Calculated properties

| Compound | Space group | System | Functional | Remark | Result | lab value |
|---|---|---|---|---|---|---|
| rhombohedral Cs4 F12 Mn1 Ni3 | R-3m | - | PBE+U | - | mean atomic volume 16.9 A^3/atom | - |
| rhombohedral Cd2 O6 Sn1 Ti1 | R3 | -2% equibiaxial strain in (0001) | PET-OMAD-S (machine-learned potential) | - | strain energy per atom 9.109 meV/atom; average in-plane normal stress (+ tensile, − compressive) -5.963 GPa | - |
| cubic manganese nickel nitride | Pm-3m | - | PBEsol | doubtful | DOS within ~0.2 eV of E_F 1.018 states/eV per atom | - |
| rhombohedral Co1 Ga2 Re3 V2 | R3m | in the V2Mn3CoGa2 lattice | PBE | - | DOS within ~0.2 eV of E_F 0.571 states/eV per atom | - |
| cubic SrRuO3 | Pm-3m | at 2.5 GPa | MACE-MPA-0 (machine-learned potential) | - | mean atomic volume 12.4 A^3/atom | SrRuO3 (Pnma) at ambient pressure: volume 12.08 Å³/atom (diffraction) |
| cubic As1 In4 N3 | P-43m | uniaxial strain ∥ [001]: +1.5%, transverse dimensions constant | GFN1-xTB (tight binding) | - | strain energy per atom 1.247 meV/atom; σ_uniaxial (tensile > 0) 1.357 GPa | - |
| tetragonal Ge1 Si1 Ta1 | I4mm | uniaxial [110] strain of -1% | PBE | - | a 3.328 Å; unit-cell parameter c 8.405 Å; D_calc 10.05 g/cm^3; mean nearest-neighbour (NN) spacing 2.715 Å; shortest Si–X distance (X in the first shell) 2.705 Å; d_max from Si to its first coordination shell 2.847 Å | - |
| tetragonal Bi1 Pt6 Sb1 | I4mm | - | r2SCAN | doubtful | DOS within ~0.2 eV of E_F 0.205 states/eV per atom | - |